Sr-åkermanite (Sr2MgSi2O7) (space group P-421m); r²SCAN+D4; formation enthalpy -3.28 eV/atom; vs measured: formation enthalpy = -921.74 kcal/mol (298 K)
CsBa2SnS4Cl (space group P21/c), on the r2SCAN+rVV10 structure; B3LYP; calculated energy band gap 4.07 eV; vs measured: CsBa2SnS4Cl (α, monoclinic): band gap = 2.6 eV
lithium hydroxide (space group #129); PET-OMat (a learned potential that was trained on PBE), at its own relaxed structure and not DFT's; formation enthalpy -1.57 eV/atom; vs measured: formation enthalpy = -487.23 kJ/mol (298 K)
EuGa2Se4 (space group #70); HSEsol; calculated smallest direct gap 2.07 eV
filled skutterudite LaRu4Sb12; BEEF-vdW; formation enthalpy -0.30 eV/atom
Bi3FeMo2O12 (space group C2/c); revPBE (remark: of the electrons alone, at long wavelengths); refr. index 2.40; Δn 0.194
hcp cadmium (space group #194); r²SCANh; unit cell dimension a 2.985 Å; lattice constant c 5.621 Å; vs measured: a = 2.97 Å (hcp)
PtPb (space group #194); DFT (PBEsol); formation enthalpy -0.21 eV/atom; vs measured: formation enthalpy = -69 kJ/mol, or -0.36 eV per atom (give or take 0.034, by direct synthesis calorimetry)
KAl3(SO4)2(OH)6 (space group #166); BLYP, Reuss's bound, as under hydrostatic pressure; bulk modulus B 38 GPa
AlB2-type magnesium diboride; r²SCAN0; bulk modulus B 155 GPa; vs measured: bulk modulus = 151 GPa
ScSI (space group Pmmn), on the r2SCAN+rVV10 structure; G0W0@r²SCAN; calculated smallest direct gap 3.48 eV
cesium germanium triiodide (space group #160); vdW-DF3-opt2; formation enthalpy -0.86 eV/atom
wolframite nickel tungstate; r²SCAN+D4 (remark: without LO-TO splitting); highest Γ-point phonon frequency 878 cm^-1; vs measured: highest zone-centre phonon = 890 cm⁻¹ (wolframite, monoclinic P2/c, powder, Raman spectroscopy)
Bi2CdS4 (space group #12); r²SCAN0; formation enthalpy -0.52 eV/atom
InSb2Se4Br (space group #12), structure relaxed with r2SCAN+rVV10; QSGW; calculated smallest direct gap 2.01 eV; vs measured: band gap = 1.35 eV (UV-vis diffuse reflectance)
C15 LuRh2 (space group Fd-3m); hybrid DFT (HSE06); unit cell dimension a 7.422 Å; vs measured: a = 7.412 Å (C15 Cu2Mg type)